DFT results

tetragonal barium metaplumbate (I4/mcm, no. 140)
functional: DFT-PBEsol
ΔE_f: -1.78 eV atom⁻¹

WMoO6 (P4212)
functional: HSE06@PBE
theoretical direct band gap: 2.113 eV

In3GaBi4 (P-43m, no. 215)
functional: CHGNet 0.3.0 (machine-learned potential)
volume per atom: 38.5 Å^3/atom

SnSi2 (P-3m1, no. 164)
functional: PET-OMAD-S (machine-learned potential)
C44: 29.30 GPa

AuSbPBr (P3m1, no. 156), at the lattice parameters of AuSbPCl
functional: PBE+D3(BJ)
average distance from each atom to its closest neighbor: 2.466 Å
mean distance between the Br site and its first-shell neighbors: 2.699 Å

Li4In2GaAs (R-3m, no. 166)
functional: MACE-MPA-0 (machine-learned potential)
ΔE_f: -0.32 eV atom⁻¹

W3GaN (Pm-3m), -2.4% uniaxial strain along [001]
functional: DFT-PBEsol
theoretical density: 15.71 g/cm3
average distance from each atom to its closest neighbor: 2.190 Å
smallest first-neighbour distance of nitrogen: 1.993 Å
longest N–neighbour distance in the first coordination sphere: 2.052 Å
avg. transverse strain ε_T: 0.511 %

Sc2GaAl2N5 (R-3m, no. 166)
functional: PET-MAD-S 1.6+D3(BJ) (machine-learned potential)
G_H: 171.9 GPa
isotropic Young's modulus in the Voigt–Reuss–Hill (VRH) scheme: 415.9 GPa
C11: 490.4 GPa
C12: 131.9 GPa
C13: 88.12 GPa
C33: 551.4 GPa

Zr2SnPtS8 (C2/m, no. 12), C2/m ordering, 33% unlike pairs
functional: GFN1-xTB (tight binding)
volume per atom: 20.6 Å^3/atom

CuSbTeSe (R3m, no. 160)
functional: DFT-r2SCAN
remark: doubtful: the gap is so narrow that the bands may be inverted
directionally averaged hole effective mass (harmonic mean): 0.206 m_e

LaLuAl2O6 (P4/mmm, no. 123), 7.5 GPa
functional: DFT-r2SCAN
electron band mass: 0.50 m_e

Cd6S3Se2Te (Cm, no. 8), under uniaxial strain of -1.5% in the [001] direction
functional: PBE+D4
directionally averaged hole effective mass (harmonic mean): 0.257 m_e

Co2NCl (P-4m2, no. 115)
functional: DFT-PBE
C44: 10.40 GPa
ν_H: 0.377
longitudinal wave velocity of the polycrystalline aggregate: 5.116 km/s
shear sound speed (polycrystalline): 2.273 km/s
Debye temperature from elastic wave velocities: 325.5 K

HfSnS4 (P3m1)
functional: rev-vdW-DF2
volume per atom: 22.7 Å^3/atom

Fe2Co2Ni (I4mm)
functional: DFT-PBEsol
a: 2.809 Å
c lattice constant: 13.73 Å
theoretical density: 8.838 g/cm3
average distance from each atom to its closest neighbor: 2.399 Å

IrCo3 (Cmmm, no. 65)
functional: TPSS
total magnetic moment per atom: 1.35 Bohr magnetons per atom

KNa2AuO2 (Imm2, no. 44)
functional: MACE-MPA-0 (machine-learned potential)
volume per atom: 21.3 Å^3/atom
measured: KNa2AuO2 (Pnnm): volume 18.71 Å³/atom (diffraction)

NaScHf2O6 (I-42m, no. 121)
functional: DFT-PBEsol
theoretical VBM–CBM gap: 3.12 eV

Pb2Zn2SSe3 (Pm, no. 6)
functional: DFT-PBEsol
directionally averaged hole effective mass (harmonic mean): 0.587 m_e

sodium selenate (Fddd, no. 70), under uniaxial strain of +2.4% in the [001] direction
functional: PBE+D3(BJ)
volume per atom: 14.4 Å^3/atom
measured: unstrained Na2SeO4 (Fddd): volume 13.94 Å³/atom (diffraction)

tetragonal strontium stannate (I4/mcm, no. 140)
functional: PET-MAD-S 1.6 (machine-learned potential)
volume per atom: 13.3 Å^3/atom
measured: SrSnO3 (Pnma): volume 13.07 Å³/atom (diffraction)

Co2PBr (P-6m2, no. 187), biaxially strained by -0.5% in the (0001) plane
functional: DFT-PBEsol
remark: without LO-TO splitting
highest phonon wavenumber at q = 0 (without LO–TO splitting): 430 cm^-1

W4S7Se (Pm, no. 6), biaxially strained by -0.8% in the (001) plane
functional: PBE+D3(BJ)
strain energy E_s: 2.219 meV/atom
average of the two in-plane principal stresses (tension taken as positive): -2.414 GPa

FeCo (P-6m2, no. 187), at the lattice parameters of TiCo
functional: vdW-DF-C09
remark: doubtful
total magnetic moment per atom: 2.23 Bohr magnetons per atom
measured: unstrained FeCo (CsCl type (B2), Pm-3m): saturation moment per atom 2.35 μB (atomically ordered)